Simulation summary

Compound & Space group & Case & Method & Remark & Electron affinity (EA) [eV] & experimental value \\
\hline
rhombohedral GeSe & - & 2D slab, 2-layer & rSCAN & doubtful & 4.54 & GeSe (Pnma): electron affinity 4.27 eV (ionisation energy less the band gap) \\
HfVO₄(0 0 1) & P2₁ & t_film = 9.9 Å & GGA-PBEsol & - & 2.74 & - \\
SrSnS₂(0 1 0) & P2₁/c & t_film = 17.5 Å & HSE06@PBE & - & 2.08 & - \\
AlAs & - & (10-10) film, about 14 Å thick, with N for the outermost As & r2SCAN+rVV10 & - & 3.58 & - \\